Computed values

## wurtzite aluminium antimonide, (10$\bar{1}$0) biaxial strain, ε = -1.5%
PBEsol results
remark: doubtful
static dielectric constant: 12.8
measured: unstrained AlSb (F-43m): static permittivity = 11 (300 K)

## CdZnW$_2$O$_8$ [P2, #3]
MACE-MPA-0 (machine-learned potential) results
softest optical mode frequency at q = 0 (negative if unstable): 77.94 cm-1

## Ta3Sb2 [R-3m]
LDA results
density of states within about 0.2 eV of the Fermi energy: 0.599 states/eV per atom

## CsMnI3 [P63/mmc], +1% biaxial strain in the (0001) plane
PBE results
computed band gap: 1.88 eV

## GeSi3O8 [Cmmm]
PBE results
electron effective mass m*: 0.43 m₀

## Hf$_2$ZrSiO$_8$ [I$\bar{4}$m2, #119]
LAK results
hole effective mass (harmonic mean over directions): 2.996 m₀

## FeSi-type OsSi [P213], -2% biaxial strain in the (111) plane
PBEsol results
softest optical mode frequency at q = 0 (negative if unstable): 116.2 cm-1

## Li$_2$SnCl$_6$ [Fm$\bar{3}$m, #225]
PBEsol results
electron effective mass m*: 0.39 m₀

## HfCl3 [P63/mcm]
rev-vdW-DF2 results
computed band gap: 0.00 eV

## KLiTaNbSe$_6$ [R3, #146]
PBEsol results
formation energy per atom: -0.74 eV/atom

## HgZnS$_2$ [P3m1, #156]
PET-OMat-S (machine-learned potential) results
remark: without LO-TO splitting
top zone-centre optical mode: 308 cm-1

## Cu$_2$InGaO$_4$ [P2/m, #10], ε_[100] = -1%, uniaxial
LDA results
softest optical mode frequency at q = 0 (negative if unstable): 42.76 cm-1

## FeCoPtNi [Pmmm], +1% uniaxial strain along [010]
PBE results
magnetization M: 1.38 μ_B/atom
measured: unstrained Fe0.25Co0.25Ni0.25Pt0.25 (alloy, Fm-3m): saturation moment per atom = 1.464 μB (magnetization isotherm at 50 K)

## AsNbO$_4$ [Pmn2$_1$, #31], ε_[001] = +1.2%, uniaxial
PBE+D3(BJ) results
maximum first-shell bond length around oxygen: 2.053 angstrom
mean transverse strain ε$_{trans}$: -0.052 %

## Co$_3$Cu$_3$Cd$_2$N$_2$ [P$\bar{4}$m2, #115], (001) biaxial strain, ε = +1.6%
HSE03 results
computed band gap: 0.00 eV

## columbium [Im$\bar{3}$m, #229]
r²SCAN+rVV10 results
K$_0$: 183 GPa
measured: bulk modulus = 169 GPa (bcc)

## Ba$_2$SrTi$_3$O$_9$ [Cmmm, #65]
r2SCAN results
V/N: 12.5 Å³ per atom

## wurtzite cadmium(II) telluride [P6$_3$mc, #186], under 0.5 GPa pressure
PBEsol results
a-axis lattice constant: 4.573 angstrom
c-axis lattice parameter: 7.502 angstrom
theoretical density: 5.866 g/cc
⟨d$_{NN}$⟩: 2.804 angstrom
minimum first-shell distance around Cd: 2.804 angstrom
maximum first-shell bond length around cadmium: 2.808 angstrom
measured: CdTe (hexagonal, P63mc) at ambient pressure: a = 4.57, c = 7.47 Å; CdTe (wurtzite, P63mc) at ambient pressure: density = 5.9 g/cm³ (300 K)

## Y2MnNiO6 [P-6m2]
PBE results
remark: doubtful
density of states within about 0.2 eV of the Fermi energy: 0.223 states/eV per atom
electron spin polarization in an energy window around E$_F$: 26.34 %

## CuS [P42/mmc]
PBE+D3(BJ) results
density of states within about 0.2 eV of the Fermi energy: 0.400 states/eV per atom
average v$_F$: 6.098 10⁵ m/s

## YSc$_2$Ga$_3$N$_6$ [P3m1, #156]
PBEsol results
computed band gap: 0.69 eV

## SiGe [Imm2, #44]
PET-MAD-S 1.6 (machine-learned potential) results
V/N: 21.4 Å³ per atom

## Ti3Si3N8 [P-6]
PBE results
electron effective mass m*: 1.22 m₀

## Ga$_2$PSb [P3m1, #156], same cell size and shape as In$_2$PSb
PBE results
density of states within about 0.2 eV of the Fermi energy: 0.110 states/eV per atom

## HfTi$_2$VSi$_4$ [Pmm2, #25]
PBEsol results
V/N: 14.8 Å³ per atom

## γ-InSe [R3m], +3% uniaxial strain along [0001]
r²SCAN+D3(BJ)-ATM results
remark: without LO-TO splitting
top zone-centre optical mode: 228 cm-1
measured: unstrained InSe (gamma (layered), R3m): highest zone-centre phonon = 227 cm⁻¹ (Raman)

## BaFe2P2 [I4/mmm]
PBEsol results
a-axis lattice constant: 3.774 angstrom
c-axis lattice parameter: 12.07 angstrom
theoretical density: 6.007 g/cc
⟨d$_{NN}$⟩: 2.402 angstrom
measured: a = 3.84, c = 12.442 Å

## W$_2$Mo$_2$SeTe$_7$ [P3m1, #156], (0001) biaxial strain, ε = +2%
PBE results
computed minimum direct energy gap: 0.475 eV

## lead zirconate titanate 50/50 [Pmm2, #25], [100]–[001] shear strain: +3.38%
PBEsol0 results
computed minimum direct energy gap: 4.508 eV

## Sc$_3$InN$_4$ [R$\bar{3}$m, #166], ε_[1$\bar{1}$00] = +2.4%, uniaxial
PBE results
a-axis lattice constant: 3.288 angstrom
c-axis lattice parameter: 31.27 angstrom
theoretical density: 5.279 g/cc
⟨d$_{NN}$⟩: 2.264 angstrom
minimum first-shell distance around N: 2.247 angstrom
maximum first-shell bond length around nitrogen: 2.378 angstrom

## ZrTi2N3 [Immm], -2% biaxial strain in the (001) plane
r2SCAN results
density of states within about 0.2 eV of the Fermi energy: 0.403 states/eV per atom
E$_{strained}$ − E$_{unstrained}$: 15.80 meV per atom
average in-plane stress (tensile positive): -12.20 GPa

## HfMo5N6 [P-31m]
r²SCAN+SOC results
remark: doubtful: it includes the strain energy of another functional's geometry
formation energy per atom: -0.66 eV/atom